DFT results

hexagonal Ag1 Pt1 [P-6m2] (+0.75% strain applied along the [0001] axis) was studied in r2SCAN, where its calculated E_g equals 0.00 eV.
Within PBEsol, tetragonal Pd3 Pt3 Sb2 [I-4m2] is found to have a formation energy from the elements of -0.33 eV per atom.
monoclinic Al1 Cu4 In3 O8 [P2/m] (+1% strain applied along the [001] axis) was studied in r2SCAN, where its strain energy equals 0.931 meV atom⁻¹ and its σ_uniaxial (tensile > 0) equals 2.537 GPa.
Within PBEsol, Mg3Cu3As4 [P-43m] is found to have a near-Fermi-level density of states (DOS, window half-width ≈ 0.2 eV) of 0.475 states/eV per atom, a G_H of 13.11 GPa, an isotropic Young's modulus in the Voigt–Reuss–Hill (VRH) scheme of 37.07 GPa, a single-crystal elastic constant C11 of 94.25 GPa, a single-crystal elastic constant C12 of 60.74 GPa and a single-crystal elastic constant C44 of 11.11 GPa.
cubic Ag2 Nb1 O6 V1 [Fm-3m] was studied in HSE06, where its calculated E_g (direct) equals 1.418 eV.
Within non-SCC DFTB (tight binding), alpha-quartz SiO2 [P3121] (under biaxial strain of +1.2% in the (0001) plane) is found to have an atomic volume of 12.6 Å³ per atom. In experiments on unstrained SiO2 (P3221), the volume is 12.56 Å³/atom (diffraction).
Within r2SCAN, orthorhombic Si1 Zr1 [Cmmm] is found to have a theoretical density of 5.423 g/cc, an avg. NN distance r_NN of 2.731 Å, a lattice parameter along the a axis of 3.920 Å, a lattice parameter b of 4.899 Å, a c lattice constant of 3.805 Å and a Zr-site bond length averaged over the 12 nearest neighbours of 2.990 Å. Measurements on Si1 Zr1 (phase not stated) find a density of 5.56 g/cm³ (X-ray).
K2NiF4-type La2CoO4 was studied in PBEsol, where its formation energy from the elements equals -2.72 eV per atom.
Within MACE-MPA-0 (machine-learned potential), orthorhombic Si1 Ta1 Zr1 [Pnma] is found to have a G_H of 99.06 GPa, an isotropic Young's modulus in the Voigt–Reuss–Hill (VRH) scheme of 247.1 GPa, a Poisson's ratio (Voigt–Reuss–Hill average) of 0.247, a longitudinal wave speed c_L in a polycrystal of 5.632 km/s, a polycrystalline shear wave velocity of 3.263 km/s and a θ_D from elastic constants of 412.4 K.
tetragonal Cl1 F1 Na2 [P4/mmm] was studied in PBE, where its theoretical density equals 2.226 g/cc, its avg. NN distance r_NN equals 2.642 Å, its lattice parameter along the a axis equals 3.765 Å, its c lattice constant equals 5.284 Å and its Na-site bond length averaged over the 6 nearest neighbours equals 2.656 Å.
WMo3O12 [Pm] (+2.4% uniaxial strain along [100], other dimensions held) was studied in HSE06@PBE, where its calculated E_g (direct) equals 4.320 eV.
rhombohedral C2 N3 Nb4 Ti1 [R-3m] (at p = 5 GPa) was studied in PET-OMAD-S (machine-learned potential), where its atomic volume equals 10.3 Å³ per atom.
Within LDA, tetragonal O2 Se1 Sr1 Ta1 [P4/mmm] is found to have a theoretical density of 7.569 g/cc, an avg. NN distance r_NN of 2.294 Å, a lattice parameter along the a axis of 4.045 Å, a c lattice constant of 5.089 Å and a Ta-site bond length averaged over the 4 nearest neighbours of 2.022 Å.
Within PET-OMat-S (machine-learned potential), HfTiSi [F-43m] is found to have a formation energy from the elements of 0.46 eV per atom.
Within PBEsol, rhombohedral Mg1 Sn1 Te2 [R-3m] is found to have a theoretical density of 5.757 g/cc, an avg. NN distance r_NN of 3.023 Å, a lattice parameter along the a axis of 4.339 Å, a c lattice constant of 21.13 Å and a Mg-site bond length averaged over the 6 nearest neighbours of 2.982 Å.
Within CHGNet 0.3.0 (machine-learned potential), t-HfO2 (under biaxial strain of -1% in the (001) plane) (remark: without LO-TO splitting) is found to have a top zone-centre optical mode of 657 cm-1. Measurements on unstrained HfO2 (P21/c) find a highest zone-centre phonon of 773 cm⁻¹ (Raman scattering).
Rb2AgSbCl6 [Fm-3m] was studied in r2SCAN+D3(BJ), where its CBM effective mass equals 0.36 mₑ.
Within GFN1-xTB (tight binding), orthorhombic C1 Ge3 Si2 [Imm2] (+3% strain applied along the [001] axis) is found to have a calculated E_g of 0.00 eV.
Within rigid-ion Morse (force field), tetragonal Ca1 Co1 O2 [P4/mmm] (-1% strain applied along the [100] axis) is found to have an atomic volume of 12.1 Å³ per atom.
Within PBEsol, a sheet of VSSe (on the lattice of TiSSe) is found to have a net magnetization of 0.33 μB per atom.
Within PBEsol, hexagonal Be [P63/mmc] (under biaxial strain of -0.8% in the (0001) plane) is found to have an atomic volume of 7.7 Å³ per atom. When unstrained Be (P63/mmc) is measured, the volume is 8.11 Å³/atom (diffraction).
tetragonal Mg2 Pb1 S5 Sn2 [I4/mmm] (+2% (001) biaxial strain, out-of-plane dimension fixed) was studied in PBE (remark: doubtful: the gap is so narrow that the bands may be inverted), where its direction-averaged hole mass m_h (harmonic mean) equals 0.131 mₑ.
A two-dimensional crystal of Re1 S6 W2 was studied in rSCAN, where its near-Fermi-level density of states (DOS, window half-width ≈ 0.2 eV) equals 0.469 states/eV per atom.
Within PBEsol, tetragonal Nb1 P1 [I41md] (+3% strain along [001], no Poisson relaxation) (remark: without LO-TO splitting) is found to have a top zone-centre optical mode of 376 cm-1. In the lab, unstrained Nb1 P1 (non-centrosymmetric body-centred tetragonal (NbAs type), I41md) shows a highest zone-centre phonon of 389.2 cm⁻¹ (single crystal, 300 K, polarized micro-Raman).
Y2Sc4InN7 [I4mm] (+2.25% shear strain between [100] and [001]) was studied in r2SCAN, where its calculated E_g (direct) equals 0.523 eV.
Within PBE+D3(BJ), trigonal Cl3 Ti1 [P-31m] is found to have an atomic volume of 22.4 Å³ per atom. When Cl3 Ti1 (R-3) is measured, the volume is 24.04 Å³/atom (diffraction).
PbSb2O6-type NiSb2O6 was studied in SevenNet-0 (machine-learned potential), where its single-crystal elastic constant C44 equals 47.25 GPa, its Poisson's ratio (Voigt–Reuss–Hill average) equals 0.300, its longitudinal wave speed c_L in a polycrystal equals 5.675 km/s, its polycrystalline shear wave velocity equals 3.031 km/s and its θ_D from elastic constants equals 442.2 K.
Within PBEsol, BaAl2NbO6 [R32] (remark: doubtful) is found to have a Nb-site bond length averaged over the 3 nearest neighbours of 2.013 Å.
Within PBEsol, orthorhombic Co2 Ni1 Pd1 [Pmm2] is found to have a net magnetization of 1.17 μB per atom.
Within PW91, tetragonal Co2 Mn3 Ni1 [P4/mmm] is found to have a net magnetization of 2.14 μB per atom.
Within PET-MAD-S 1.6 (machine-learned potential), monoclinic Ag3 Au1 Cu2 Sn2 [Pm] is found to have a lowest optical-branch frequency at the BZ center (negative for an imaginary mode) of 26.25 cm-1.
Within PBEsol, rhombohedral Bi1 Sb1 Se2 Te1 [R3m] is found to have a direction-averaged hole mass m_h (harmonic mean) of 0.196 mₑ.